Calculated properties

chalcopyrite silver gallium ditelluride | PET-OMAD-S+D3(BJ) (machine-learned potential) | average volume per atom 28.9 Å3/atom; vs experiment: volume = 29.51 Å³/atom (diffraction)
Cu3Au-type ZnPt₃ | PET-OMat-S (machine-learned potential) | average volume per atom 15.1 Å3/atom; vs experiment: volume = 14.75 Å³/atom (diffraction)
ZrTiO4 [I-4m2] | PET-MAD-S 1.6+D3(BJ) (machine-learned potential) | average volume per atom 12.8 Å3/atom
Ni₃Pd₂ [C2/m, no. 12] | EAM (force field) | average volume per atom 12.7 Å3/atom
Al₉Nb₂TaTi₄ [Pmmm, no. 47] | PBE | average volume per atom 16.4 Å3/atom
cubic indium zinc sulfide | PBE | average volume per atom 22.0 Å3/atom; vs experiment: volume = 21.21 Å³/atom (diffraction)
InGa3Se4 [P21/m] | r2SCAN+D3(BJ) | average volume per atom 25.8 Å3/atom
ordered Mg₀.₅Zn₀.₅Te [P3m1, no. 156] | PET-OMat-S+D3(BJ) (machine-learned potential) | average volume per atom 30.6 Å3/atom
Ru2CoNiAl2 [P2/m] | PBE | average volume per atom 12.7 Å3/atom
demicheleite-(I) (bismuth sulfide iodide) | r2SCAN | average volume per atom 32.8 Å3/atom; vs experiment: volume = 29.62 Å³/atom (diffraction)
ZrHf₂CN₂ [P3̄m1, no. 164] | SevenNet-l3i5 (machine-learned potential) | average volume per atom 12.1 Å3/atom
Sb4SnGe7 [P2] | PBEsol | average volume per atom 22.3 Å3/atom